At the PET-OMat-S (machine-learned potential) level, zinc-blende BP (F-43m) (remark: without LO-TO splitting) shows a top zone-centre optical mode of 798 cm-1. As measured, it has a highest zone-centre phonon of 794 cm⁻¹ (zinc blende, 300 K, Raman scattering). At the r2SCAN+rVV10 level, perovskite CsCaCl3 ((110)-plane biaxial strain: +3%) (remark: without LO-TO splitting) shows a top zone-centre optical mode of 276 cm-1.